AM05 predicts that Si3CSn2 [No. 44] has a cell volume per atom of 20.5 Å^3/atom.
PBE+D3 predicts that Ga2SbP [No. 115] has a cell volume per atom of 24.9 Å^3/atom.
In the lab, TaC (Fm-3m) shows a volume of 11.04 Å³/atom (diffraction). PBE predicts that TaC [Immm] has a cell volume per atom of 11.2 Å^3/atom.
r2SCAN gives AlWMo [No. 107] a cell volume per atom of 15.5 Å^3/atom.
MACE-MPA-0+D3(BJ) (machine-learned potential) predicts that Y3Sc2GaN6 [No. 10] has a cell volume per atom of 12.9 Å^3/atom.
When Fe2As (P4/nmm) is measured, the volume is 13.10 Å³/atom (diffraction). PBE gives tetragonal Fe2As [No. 129] a cell volume per atom of 13.1 Å^3/atom.
In the lab, LiTaO3 (R3c) shows a volume of 10.56 Å³/atom (diffraction). PBEsol predicts that LiTaO3 [No. 63] has a cell volume per atom of 14.0 Å^3/atom.
Experiment gives GeS2 (Fdd2) a volume of 24.82 Å³/atom (diffraction). PBEsol predicts that GeS2 [No. 43] has a cell volume per atom of 27.5 Å^3/atom.
PBE predicts that Li2Au5 [C2/m] has a cell volume per atom of 16.8 Å^3/atom.
When SnO (P4/nmm) is measured, the volume is 17.46 Å³/atom (diffraction). rev-vdW-DF2 predicts that α-SnO [P4/nmm] has a cell volume per atom of 17.9 Å^3/atom.
MACE-MPA-0+D3(BJ) (machine-learned potential) predicts that WMoS2Se2 [Cm] has a cell volume per atom of 19.0 Å^3/atom.
As measured, SiC (R3m) has a volume of 10.33 Å³/atom (diffraction). PET-OMat-S (machine-learned potential) gives SiC [P3m1] a cell volume per atom of 10.9 Å^3/atom.
Experiment gives LaC2 (I4/mmm) a volume of 16.95 Å³/atom (diffraction). MACE-MPA-0 (machine-learned potential) predicts that tetragonal LaC2 [I4/mmm] has a cell volume per atom of 17.2 Å^3/atom.
PBE predicts that MnFePdNi5 [No. 38] has a cell volume per atom of 11.9 Å^3/atom.
PET-OMAD-S (machine-learned potential) gives NbMo2 [No. 69] a cell volume per atom of 16.0 Å^3/atom.
MACE-MPA-0 (machine-learned potential) gives TaSi4C5 [No. 8] a cell volume per atom of 11.3 Å^3/atom.